Simulation summary

Crystal & Space group & Case & Functional & Remark & Result & lab value \\
\hline
Sr$_4$N$_4$ClF & C2 & cell parameters taken from Ba$_4$N$_4$ClF & PBEsol & - & density of states within about 0.2 eV of the Fermi energy 0.465 states/eV per atom & - \\
Mg-Pd-Al compound Mg$_2$PdAl & P4/mmm & uniaxial ε_[100] = -3.6%, ε$_⊥$ = 0 & MACE-MPA-0 (machine-learned potential) & - & elastic strain energy 6.643 meV per atom; tension-positive uniaxial stress -3.508 GPa & - \\
Lu-In compound LuIn$_2$ & P6/mmm & - & mBEEF & - & density of states within about 0.2 eV of the Fermi energy 0.380 states/eV per atom; average band velocity magnitude at E$_F$ 6.542 10⁵ m/s & - \\
iron boride FeB & P$\bar{6}$m2 & [1$\bar{1}$00] axis strained uniaxially by +1.5% & HSE06 & - & cell volume per atom 7.9 Å3/atom & unstrained FeB (Pnma): volume 8.23 Å³/atom (300 K, diffraction) \\
Pt-Cd-Al compound Pt$_6$CdAl & P4/mmm & cell parameters taken from Pt$_6$InAl & r2SCAN-L & - & density of states within about 0.2 eV of the Fermi energy 0.857 states/eV per atom & - \\
HgPb2SnTe4 & P2/m & - & N12 & - & ΔE$_f$ -0.20 eV/atom & - \\
Ga$_3$PdPt$_2$LaCa$_2$ & Amm2 & at p = 9 GPa & HSE06 & - & calculated band gap 0.00 eV & - \\
lead tantalum oxide PbTa$_2$O$_6$ & P$\bar{3}$1m & - & rMS-RPBEl & - & CBM effective mass 0.87 mₑ & - \\
NiAs-type BaO & - & -2.4% biaxial strain parallel to (11$\bar{2}$0), zero out-of-plane strain & LDA & - & onset energy of strong light absorption (abs. coeff. 10/μm) 3.653 eV; reflectivity at 589 nm 16.40 %; real refractive index (589 nm) 2.361; optical extinction coefficient at a wavelength of 589 nm 0.000; real refractive index (193 nm) 2.393; optical extinction coefficient at a wavelength of 193 nm 1.190 & unstrained BaO (rock-salt, Fm-3m): refractive index 1.98 (at 589 nm) \\
cesium gold germanide Cs$_3$AuGe$_4$ & Pmmn & - & HSE06@PBE & - & calculated band gap 1.31 eV & - \\
titanium tungsten carbide Ti$_3$W$_3$C$_4$ & P3m1 & - & MACE-MPA-0 (machine-learned potential) & - & ΔE$_f$ -0.22 eV/atom & - \\
Cu3Au-type Pt$_3$Ti & - & - & rMS-RPBEl & doubtful & density of states within about 0.2 eV of the Fermi energy 0.359 states/eV per atom & - \\